First-principles data

compound  symmetry  case  method  remark  result  observed
orthorhombic ZrIrP  Pnma, no. 62  P-site Te, 1 out of 8  r2SCAN  -  unit-cell parameter a 6.593 Å; lattice parameter b 3.873 Å; lattice constant c 7.456 Å; average bond length at the dopant site (9 nearest neighbors) 2.762 Å; atomic volume change ΔΩ/Ω0 3.191 %  -
K2AgCoH6  P-3m1  -  PBEsol  -  unit-cell parameter a 5.589 Å; lattice constant c 5.027 Å  -
orthorhombic CsHO  Pnma, no. 62  -  HSE06  -  unit-cell parameter a 4.513 Å; lattice parameter b 4.402 Å; lattice constant c 11.71 Å; D_calc 4.282 g/cm³; mean distance to the closest neighbouring atom 1.653 Å; shortest interatomic contact 0.964 Å  -
cubic WNiAl₂  Fm3̄m, no. 225  -  PBEsol  -  unit-cell parameter a 6.006 Å  -
monoclinic La₄CuO₇  C2/m, no. 12  La-site Hf (8-fold site), 12.5% Hf-doped  r2SCAN  -  unit-cell parameter a 12.91 Å; lattice parameter b 4.093 Å; lattice constant c 9.376 Å; average bond length at the dopant site (8 nearest neighbors) 2.578 Å; atomic volume change ΔΩ/Ω0 -0.534 %  -
orthorhombic Zn₃STe₂  C222, no. 21  -  HSE06  -  unit-cell parameter a 4.245 Å; lattice parameter b 7.023 Å; lattice constant c 9.374 Å  -
C54 TiSi2  Fddd  Rh substituting for Ti, 6.25% Rh  r2SCAN  -  unit-cell parameter a 4.759 Å; lattice parameter b 8.235 Å; lattice constant c 8.506 Å; average bond length at the dopant site (10 nearest neighbors) 2.703 Å; atomic volume change ΔΩ/Ω0 -0.542 %  -
Fe2P  Pnma  -  PBEsol  -  unit-cell parameter a 5.508 Å; lattice parameter b 3.529 Å; lattice constant c 6.432 Å; D_calc 7.581 g/cm³; mean distance to the closest neighbouring atom 2.162 Å; shortest interatomic contact 2.124 Å  a = 5.791, b = 3.552, c = 6.656 Å (powder XRD, on the paper's own axes), density 6.86 g/cm³ (allabogdanite)
monoclinic Hg₁₄BiSe₉Te₆  Cm, no. 8  -  r2SCAN  -  unit-cell parameter a 7.848 Å; lattice parameter b 22.53 Å; lattice constant c 11.04 Å  -
Mo3Te4  R-3  Ti substituting for Mo, 1 in 12  r2SCAN  -  unit-cell parameter a 10.40 Å; lattice constant c 11.90 Å; average bond length at the dopant site (9 nearest neighbors) 2.879 Å; atomic volume change ΔΩ/Ω0 0.058 %  -
3R graphite (C)  -  Se substitutional, 1 out of 50  r2SCAN+rVV10  -  unit-cell parameter a 2.471 Å; lattice constant c 10.52 Å  -
trigonal Hf₂TaS₄Se₂  P3̄m1, no. 164  S-site Te (site 1 of 2), 25% Te-doped  r2SCAN+D3(BJ)  -  unit-cell parameter a 3.625 Å; lattice constant c 18.57 Å; average bond length at the dopant site (3 nearest neighbors) 2.861 Å; atomic volume change ΔΩ/Ω0 5.588 %  -
SrCu2GeS4  P3221  -  r2SCAN  -  unit-cell parameter a 6.139 Å; lattice constant c 15.20 Å  -
VMn₃Te₈  -  isolated sheet  r2SCAN  -  unit-cell parameter a 7.621 Å; thickness between the outermost atoms 3.181 Å  -
trigonal Ta₄NbCN₄  P3m1, no. 156  -  r2SCAN  -  unit-cell parameter a 2.960 Å; lattice constant c 14.39 Å  -
BaP3  C2/m  As substituting for P (3-fold site), 1 in 24  r2SCAN  -  unit-cell parameter a 11.78 Å; lattice parameter b 7.714 Å; lattice constant c 4.799 Å; average bond length at the dopant site (3 nearest neighbors) 2.324 Å; atomic volume change ΔΩ/Ω0 0.560 %  -
cubic Ba₂RuInO₆  Fm3̄m, no. 225  -  r2SCAN  not the ground state  unit-cell parameter a 8.216 Å  -
hexagonal ordered Si₀.₅Ge₀.₅  P6̄m2, no. 187  -  r2SCAN  -  unit-cell parameter a 3.906 Å; lattice constant c 19.35 Å  -
BaMgPdAl  R3m  -  r2SCAN  -  unit-cell parameter a 4.521 Å; lattice constant c 18.53 Å  -
trigonal Ba₃Zr₂TaO₉  P3̄m1, no. 164  Zr-site Hf, 1 out of 4  r2SCAN  -  unit-cell parameter a 5.887 Å; lattice constant c 7.211 Å; average bond length at the dopant site (6 nearest neighbors) 2.096 Å; atomic volume change ΔΩ/Ω0 -0.339 %  -
rock-salt YN  Fm3̄m, no. 225  Y-site Ag, 1 out of 16  r2SCAN  -  unit-cell parameter a 4.883 Å; average bond length at the dopant site (6 nearest neighbors) 2.541 Å; atomic volume change ΔΩ/Ω0 -0.800 %  -
rhombohedral CdCN₂  R3̄m, no. 166  Cd-site Lu, 1 out of 13  r2SCAN  -  unit-cell parameter a 3.553 Å; lattice constant c 14.62 Å; average bond length at the dopant site (6 nearest neighbors) 2.300 Å; atomic volume change ΔΩ/Ω0 0.779 %  -
triclinic CsHIF₇  P1̄, no. 2  -  HSE06  -  unit-cell parameter a 5.579 Å; lattice parameter b 8.400 Å; lattice constant c 8.775 Å  a = 5.303, b = 8.163, c = 8.437 Å (120 K, X-ray diffraction, on the paper's own axes)
tetragonal Zr₃Au  P4/mmm, no. 123  Au-site Li, 1 out of 8  r2SCAN  -  unit-cell parameter a 3.229 Å; lattice constant c 8.254 Å; average bond length at the dopant site (12 nearest neighbors) 3.039 Å; atomic volume change ΔΩ/Ω0 -0.201 %  -